DFT results

When tetragonal ordered CuIn<sub>0.5</sub>Al<sub>0.5</sub>Se<sub>2</sub> [I-4] is calculated with SevenNet-l3i5+D3(BJ) (machine-learned potential), the V/N is 22.8 A^3/atom.

When MnGa4 [Im-3m] is calculated with MACE-MPA-0 (machine-learned potential), the V/N is 17.9 A^3/atom.

In the lab, ScN (Fm-3m) at ambient pressure shows a volume of 10.94 Å³/atom (diffraction). When cubic ScN (under an applied pressure of 5 GPa) is calculated with rSCAN, the V/N is 11.2 A^3/atom.

When Te [Pm-3m] (+4.5% shear strain between [110] and [001]) is calculated with PBEsol, the mean nearest-neighbor separation is 3.152 angstrom, the shortest bond length from Te to its first coordination sphere is 3.152 angstrom and the longest Te bond length in the first coordination shell is 3.153 angstrom.

In the lab, Ta2O5 (Pmmm) shows a volume of 12.73 Å³/atom (diffraction). We ran PET-OMAD-S+D3(BJ) (machine-learned potential) on orthorhombic Ta<sub>2</sub>O<sub>5</sub> (tantalum oxide) [Pmm2] and found that its V/N is 12.2 A^3/atom.

When HfTa3Si2Ge2 [Pm] is calculated with PBEsol, the N(E) within ~0.2 eV of E<sub>F</sub> is 0.542 states/eV per atom.

When tetragonal RuAl<sub>2</sub> intermetallic [I4/mmm] (under an applied pressure of 8 GPa) is calculated with PBE, the ΔV/V is -4.235 %.

We ran PBE+D3(BJ) on HgCuBr2 [P-4m2] and found that its theoretical density is 6.833 g cm⁻³, its mean nearest-neighbor separation is 2.833 angstrom, its lattice parameter a is 3.992 angstrom, its c is 6.466 angstrom and its mean Hg-site bond distance (CN = 8) is 2.833 angstrom.

When trigonal MnNiAs<sub>2</sub> (manganese nickel arsenide) [P-3m1] (biaxial ε<sub>∥</sub> = -2.4%, (0001) plane) is calculated with optB88-vdW (remark: not the ground state), the N(E) within ~0.2 eV of E<sub>F</sub> is 0.550 states/eV per atom, the average band velocity magnitude at E<sub>F</sub> is 4.774 10⁵ m/s, the electron spin polarization in an energy window around E<sub>F</sub> is -24.57 % and the highest spin moment of any atom is 2.375 μ_B.

When GeSe2 (I-42d) is measured, a = 5.731, c = 9.691 Å (powder X-ray diffraction). When GeSe2 (amorphous) is measured, the density is 4.22 g/cm³. When cristobalite-like GeSe<sub>2</sub> [I-42d] is calculated with rev-vdW-DF2, the theoretical density is 4.725 g cm⁻³, the mean nearest-neighbor separation is 2.400 angstrom, the lattice parameter a is 5.713 angstrom, the c is 9.931 angstrom and the minimum distance from Ge to any other atom is 2.400 angstrom.

When tetragonal NaZnP (sodium zinc phosphide) [P4/nmm] is calculated with HSE06, the calculated direct band gap is 1.812 eV.

In the lab, AgNO3 (R-3c) shows a = 5.203, c = 17.045 Å (calcite type (NaNO3 structure), hexagonal cell, 437 K). We ran r²SCAN on rhombohedral AgNO<sub>3</sub> [R-3c] (remark: doubtful) and found that its c is 16.95 angstrom.

We ran HSE06 on orthorhombic V<sub>3</sub>CrO<sub>8</sub> (vanadium chromium oxide) [Cmmm] (+1.5% biaxial strain in (001), no Poisson relaxation) and found that its calculated electronic band gap is 0.00 eV.

We ran r²SCAN on tetragonal CaMoS<sub>2</sub>Cl [I-4m2] and found that its N(E) within ~0.2 eV of E<sub>F</sub> is 0.529 states/eV per atom.

Experimentally, CrBr2 (monoclinic, C2/m) has a formation enthalpy of -302.1 kJ/mol (298 K). We ran r²SCAN on tetragonal CrBr<sub>2</sub> (chromium bromide) [P4<sub>2</sub>/mnm] (remark: doubtful: it includes the strain energy of another functional's geometry) and found that its formation energy from the elements is -1.10 eV atom⁻¹.

When B6P5N [P31m] is calculated with PBE, the calculated electronic band gap is 0.88 eV.